{"formula": "3R graphite (C)", "case": "started as C2/m", "measured": "C (diamond, Fd-3m): bulk modulus = 443 GPa (298 K)", "xc": "DFT-LDA", "bulk modulus [GPa]": 164}
{"formula": "YSc₂N₃", "sg": "Cmcm, #63", "case": "-0.75% uniaxial strain along [010]", "xc": "r2SCAN meta-GGA", "electron effective mass m* [m₀]": 0.40}
{"formula": "TiS₂", "sg": "P3̄m1, #164", "case": "+2.25% uniaxial strain along [11-20]", "measured": "unstrained TiS2 (P-3m1): volume = 19.14 Å³/atom (diffraction)", "xc": "GFN1-xTB (tight binding)", "remark": "doubtful: it relaxed to a cell whose proportions differ from the given one's by over 8%", "V/N [Å3/atom]": 18}
{"formula": "Ni4GeSi3", "sg": "R3", "case": "+3% biaxial strain in the (10-10) plane, other dimensions held", "xc": "DFT (PBE)", "DOS within ~0.2 eV of EF [states/eV per atom]": 0.405, "E_strained − E_unstrained [meV atom⁻¹]": 21.68, "mean in-plane normal stress in the tension-positive convention [GPa]": 8.850}
{"formula": "IrCoAl₂", "sg": "P4/mmm, #123", "case": "-1% uniaxial strain along [110]", "xc": "DFT (PBEsol)", "V/N [Å3/atom]": 12}
{"formula": "Li₂BaMgAsPO₈", "sg": "P3, #143", "xc": "MACE-MPA-0 (machine-learned potential)", "V/N [Å3/atom]": 12}
{"formula": "Sc3AlN4", "sg": "Cmmm", "xc": "DFT (PBEsol)", "a [Å]": 6.176, "lattice parameter b [Å]": 8.804, "c-axis length [Å]": 3.099, "D_calc [g cm⁻³]": 4.294, "nearest-neighbor distance averaged over all atoms [Å]": 2.168, "shortest Sc–neighbor distance in the first coordination shell [Å]": 2.188}
{"formula": "ScTaSbP", "sg": "P6̄m2, #187", "case": "P-6m2 order with 5% unlike pairs", "xc": "MACE-MPA-0 (machine-learned potential)", "V/N [Å3/atom]": 20}
{"formula": "MoPt₂Se₆", "sg": "P3̄m1, #164", "xc": "rev-vdW-DF2", "V/N [Å3/atom]": 21}
{"formula": "TiMo", "sg": "Cmmm, #65", "case": "-0.5% biaxial strain in the (001) plane", "xc": "revPBE", "DOS within ~0.2 eV of EF [states/eV per atom]": 1.244, "mean Fermi speed [10⁵ m/s]": 4.309}
{"formula": "Fe₂RhPt₃Ni₂", "sg": "Cmmm, #65", "xc": "SevenNet-0 (machine-learned potential)", "remark": "without LO-TO splitting", "highest phonon wavenumber at q = 0 (without LO–TO splitting) [cm^-1]": 223}
{"formula": "BaSrF4", "sg": "R-3m", "xc": "optB88-vdW", "C33 [GPa]": 117.5, "C44 [GPa]": 32.04, "Voigt-Reuss-Hill Poisson ratio ν_VRH": 0.325, "longitudinal wave velocity of the polycrystalline aggregate [km s⁻¹]": 5.011, "transverse wave speed cT in a polycrystalline solid [km s⁻¹]": 2.550, "Debye temperature from elastic constants [K]": 325.5}
{"formula": "Au", "measured": "volume = 16.88 Å³/atom (293 K, diffraction)", "xc": "EAM (force field)", "V/N [Å3/atom]": 17}
{"formula": "SnS", "sg": "Fm3̄m, #225", "case": "on the lattice of SnSe", "measured": "SnS (Pnma): shear modulus = 23.1 GPa (at room temperature, from the speeds of sound, on a sintered polycrystal); unstrained SnS (Pnma): Young's modulus = 39.6 GPa (ultrasonic pulse echo), Poisson's ratio = 0.37 (ultrasonic pulse echo)", "xc": "r2SCAN meta-GGA", "VRH shear modulus G [GPa]": 25.59, "E_Hill [GPa]": 61.99, "C11 [GPa]": 86.03, "C12 [GPa]": 10.70, "C44 [GPa]": 19.66, "Voigt-Reuss-Hill Poisson ratio ν_VRH": 0.211}
{"formula": "HfPtS₄", "sg": "P2/m, #10", "case": "-2% biaxial strain in the (100) plane", "xc": "PBE0@PBE", "calculated energy gap [eV]": 1.8}
{"formula": "Nb₂CN", "sg": "P4/mmm, #123", "case": "-0.5% biaxial strain in the (001) plane", "xc": "DFT (PBEsol)", "calculated energy gap [eV]": 0.0}